{"formula": "Co3Ir3Nb2", "sg": "#187", "case": "fixed Mo2Ir3Co3 cell", "xc": "PBEsol", "density of states within about 0.2 eV of the Fermi level [states/eV per atom]": 0.712, "spin polarisation near the Fermi level [%]": 1.66, "largest spin moment on one atom [μB]": 0.110}
{"formula": "IrCs2F6", "sg": "#225", "xc": "SevenNet-0 (machine-learned potential)", "elastic constant C11 [GPa]": 10.38, "elastic constant C12 [GPa]": 15.01, "elastic constant C44 [GPa]": 5.83}
{"formula": "AlZnPd2Sr", "sg": "#119", "xc": "PBEsol", "formation energy [eV per atom]": -0.60}
{"formula": "Ge2SnSSe2", "sg": "#5", "case": "C2-ordered, unlike-pair fraction 56%", "xc": "optB86b-vdW", "remark": "doubtful: it includes the strain energy of another functional's geometry", "formation energy [eV per atom]": -0.34}
{"formula": "RuSrTeO6", "sg": "#149", "case": "under biaxial strain of -0.75% in the (0001) plane", "xc": "HSE06", "lattice constant a [Å]": 5.180, "lattice constant c [Å]": 5.420, "density [g/cm³]": 5.436, "mean distance to the nearest neighbour [Å]": 2.000, "shortest distance from O to its first shell of neighbours [Å]": 1.924, "longest distance from O to its first shell of neighbours [Å]": 1.979}
{"formula": "SnPbK2GeTe4", "sg": "#8", "xc": "r2SCAN", "onset of strong absorption (10 per μm) [eV]": 1.411, "reflectance at 589 nm [%]": 34.74, "refractive index at 589 nm": 3.383, "refractive index at 193 nm": 1.090, "extinction coefficient at 193 nm": 1.633}
{"formula": "NiCoHfSc", "sg": "#216", "xc": "PBEsol", "volume [Å³ per atom]": 15.1}
{"formula": "Hf9Mg2CaP3", "sg": "#164", "xc": "r2SCAN", "theoretical band gap [eV]": 0.00}
{"formula": "Ga2S3", "sg": "#8", "case": "uniaxially strained by +1.6% along [001], zero transverse strain", "xc": "r2SCAN", "theoretical band gap [eV]": 1.89, "observed": "unstrained Ga2S3 (monoclinic, Cc): band gap = 3.05 eV (single crystal, 300 K, thermoreflectance)"}
{"formula": "Co6CdCu2Si3", "sg": "Cmmm", "xc": "PBEsol+DMFT", "largest lasting moment of a d shell in the paramagnet [μB]": 0.211, "largest instantaneous moment of a d shell [μB]": 1.348, "mass enhancement of the quasiparticles": 1.478}
{"formula": "MnAl", "sg": "P4/mmm", "case": "-2.25% uniaxial strain along [001], other dimensions held", "xc": "PBEsol", "magnetic moment [μB per atom]": 1.12}
{"formula": "Bi2Ba5OTe", "sg": "#123", "xc": "LAK", "volume [Å³ per atom]": 41.3}